DFT results

Compound, Space group, Case, Functional, Remark, Result, experiment
Zr₂GeSiO₈, I4̄, "neutral v_O (next to 1 Si), supercell of 24 atoms", HSE03, -, calculated maximum bandgap in the neighbourhood of the Fermi energy 2.849 eV; calculated HOMO-LUMO gap 2.849 eV, -
LaY₂AlO₆, R3, -, PBE0@PBE, -, calculated maximum bandgap in the neighbourhood of the Fermi energy 6.553 eV; calculated HOMO-LUMO gap 6.553 eV, -
Ga₄SeS₃, P3m1, "Br_S (site 2 of 3), 1-in-12 replacement", PBE+D4, -, calculated maximum bandgap in the neighbourhood of the Fermi energy 0.869 eV; calculated HOMO-LUMO gap 0.000 eV, -
tetragonal BaTiO₃, -, "neutral v_O (next to 2 Ti), supercell of 30 atoms", DFT (PBE), "doubtful: the moment doesn't fit the electron count, so bands are partly filled on this k-mesh", calculated maximum bandgap in the neighbourhood of the Fermi energy 1.958 eV; calculated HOMO-LUMO gap 0.000 eV, BaTiO3 (P4mm): band gap = 3.2 eV (undoped)
HfZr₂TiO₈, Pm, "neutral v_Zr (site 1 of 2), supercell of 24 atoms", DFT (PBE), -, calculated maximum bandgap in the neighbourhood of the Fermi energy 2.157 eV; calculated HOMO-LUMO gap 0.000 eV, -
Hf₃ZrO₈, Amm2, "neutral v_O (site 5 of 6), supercell of 24 atoms", PBE0@PBE, -, calculated maximum bandgap in the neighbourhood of the Fermi energy 3.599 eV; calculated HOMO-LUMO gap 3.006 eV, -
GaAlAs₂, P3m1, -, r2SCAN meta-GGA, -, calculated maximum bandgap in the neighbourhood of the Fermi energy 1.336 eV; calculated HOMO-LUMO gap 1.336 eV, -
alpha-Si₃N₄, P31c, "O_N (site 4 of 4), 1-in-16 replacement", r2SCAN meta-GGA, -, calculated maximum bandgap in the neighbourhood of the Fermi energy 5.018 eV; calculated HOMO-LUMO gap 0.000 eV, "undoped Si3N4 (P31c): optical gap = 5.6 eV (powder, diffuse reflectance edge)"
YGaAl₂N₄, P3m1, "neutral Oᵢ, supercell of 32 atoms", DFT-LDA, -, calculated maximum bandgap in the neighbourhood of the Fermi energy 2.031 eV; calculated HOMO-LUMO gap 2.031 eV, -
ZnGaPS, R3m, "neutral v_Ga, supercell of 28 atoms", HSE06 hybrid DFT, -, calculated maximum bandgap in the neighbourhood of the Fermi energy 1.269 eV; calculated HOMO-LUMO gap 0.613 eV; M_tot per cell 3 μ_B; largest atomic spin magnetic moment 0.361 μ_B, -
PbSi5C6, Cm, "Ga substituting for Si (site 3 of 5), 1 in 10", RPBE, -, calculated maximum bandgap in the neighbourhood of the Fermi energy 1.014 eV; calculated HOMO-LUMO gap 0.000 eV, -
Al2O3, R3m, "neutral O vacancy (site 1 of 3), 35-atom cell", DFT (PBEsol), -, calculated maximum bandgap in the neighbourhood of the Fermi energy 3.322 eV; calculated HOMO-LUMO gap 3.322 eV, undoped Al2O3 (phase not stated): band gap = 8.85 eV (perpendicular orientation)
SnSiO₄, Cmmm, "Cl_O (4-fold site), 1-in-16 replacement", PBE+D3, -, calculated maximum bandgap in the neighbourhood of the Fermi energy 0.612 eV; calculated HOMO-LUMO gap 0.000 eV, -
In₂GaAl₂P₅, Cm, -, HSE06@PBE, -, calculated maximum bandgap in the neighbourhood of the Fermi energy 2.135 eV; calculated HOMO-LUMO gap 2.135 eV, -
Y2Sc3N5, Immm, "O substituting for N (next to 4 Sc and 2 Y), 1 in 15", r2SCAN meta-GGA, -, calculated maximum bandgap in the neighbourhood of the Fermi energy 0.591 eV; calculated HOMO-LUMO gap 0.000 eV, -
SbFeO₃, R3c, -, DFT (PBEsol), doubtful, calculated maximum bandgap in the neighbourhood of the Fermi energy 0.885 eV; calculated HOMO-LUMO gap 0.885 eV, -